With r2SCAN+SOC, we obtain for the (100) surface of IrLaMgGe2 (space group I-4m2) (film 10.4 angstroms in thickness) a computed electronic band gap of 0.00 eV. Calculations on Ca3Sb2P (space group P6_3) with r²SCAN yield a computed electronic band gap of 0.00 eV. With EV93, we obtain for the (110) surface of Al2GeS (space group I-42d) (film 7.9 angstroms in thickness) a computed electronic band gap of 0.87 eV. Calculations on the (110) surface of MoTi2Sb (space group P4/mmm) (film 4.8 angstroms in thickness) with r2SCAN+SOC yield a computed electronic band gap of 0.00 eV. Calculations on Ba2Y2O5 (space group C2/m) with HSE06 yield a computed electronic band gap of 4.29 eV. With PBEsol, we obtain for the (010) surface of ordered PbS0.2Se0.6Te0.2 (space group Cm) (film 6.5 angstroms in thickness) a computed electronic band gap of 0.48 eV. Calculations on Pb4SnSTe4 (space group Cm) with HSE06 yield a computed electronic band gap of 0.77 eV. Calculations on ordered CuSe0.5Te0.5 (space group I-42d) with MGGAC yield a computed electronic band gap of 0.00 eV. Calculations on the (110) surface of RuOsP4 (space group P2/m) (film 5.0 angstroms in thickness) with vdW-DF-cx (remark: doubtful: the gap is so narrow that the bands may be crossed or inverted) yield a computed electronic band gap of 0.09 eV. Calculations on the (110) surface of Ni4CoFe (space group Pmm2) (film 6.0 angstroms in thickness) with HSE06 yield a computed electronic band gap of 0.00 eV. Calculations on the (101) surface of Cu5Au4Pt (space group P4/mmm) (film 11.0 angstroms in thickness) with SCAN+rVV10 yield a computed electronic band gap of 0.00 eV. Calculations on the (100) surface of TlK2PO4 (space group Imm2) (film 14.2 angstroms in thickness) with SCAN+rVV10 yield a computed electronic band gap of 2.52 eV. With r²SCAN, we obtain for a thin (110)-oriented layer of MnMoV2 (~8 Å thick, outermost Mn replaced by Hf) a computed electronic band gap of 0.00 eV. Experiment gives FeGe (P213) a band gap of 0 eV (a metal, no gap). Calculations on B20 iron monogermanide with HSE06 yield a computed electronic band gap of 0.00 eV. With HSE06, we obtain for the (110) surface of GaCoRhNb (space group F-43m) (film 8.6 angstroms in thickness) a computed electronic band gap of 0.00 eV. Calculations on Hf3Fe2Si4 (space group C2/m) with HSE06 yield a computed electronic band gap of 0.00 eV. Calculations on the (100) surface of SnInSr2 (space group P2_1/m) (film 18.7 angstroms in thickness) with HSE06 yield a computed electronic band gap of 0.00 eV. With LDA, we obtain for Co4W2Si3Ge (space group Amm2) a computed electronic band gap of 0.00 eV. With r2SCAN+SOC, we obtain for the (100) surface of MoV6 (space group C2/m) (film 4.4 angstroms in thickness) a computed electronic band gap of 0.00 eV. With HSE12s, we obtain for the (11-20) surface of Pd2TeSe6 (space group P-31m) (film 6.7 angstroms in thickness) a computed electronic band gap of 0.73 eV. Calculations on the (110) surface of NiTa8 (space group I4/mmm) (film 13.5 angstroms in thickness) with HSEsol yield a computed electronic band gap of 0.00 eV. With HSE06, we obtain for RhIr2VY2 (space group C2/m) a computed electronic band gap of 0.00 eV. With PBEsol, we obtain for the (001) surface of Cu5Pt2 (space group C2/c) (film 17.0 angstroms in thickness) a computed electronic band gap of 0.00 eV. Calculations on the (100) surface of Au8Pd3 (space group C2/m) (film 8.6 angstroms in thickness) with HISS yield a computed electronic band gap of 0.00 eV.